First-principles data

A15 V<sub>3</sub>Sn / BEEF-vdW, with its ensemble's spread / formation energy: 0.0 eV per atom; vs experiment: formation enthalpy -66.9 kJ/mol (cubic, 298 K)
zircon ErVO<sub>4</sub> / HSEsol / isotropic shear modulus: 59.4 GPa / isotropic Young's modulus: 158 GPa / isotropic Poisson's ratio: 0.332 / elastic constant C11: 285 GPa / elastic constant C12: 56.9 GPa / elastic constant C13: 97.4 GPa; vs experiment: C11 256.6 GPa (Brillouin scattering), C12 53 GPa (Brillouin scattering), C13 79 GPa (Brillouin scattering)
cubic Mg<sub>3</sub>Al<sub>2</sub>Si<sub>3</sub>O<sub>12</sub> (Ia-3d) / r2SCAN+D3 (remark: the highest polar mode's) / TO phonon at Γ: 986 cm⁻¹
Zr2SnC MAX phase (P63/mmc) / SCAN / lattice constant a: 3.376 Å / lattice constant c: 14.548 Å; vs experiment: a = 3.358 Å (powder)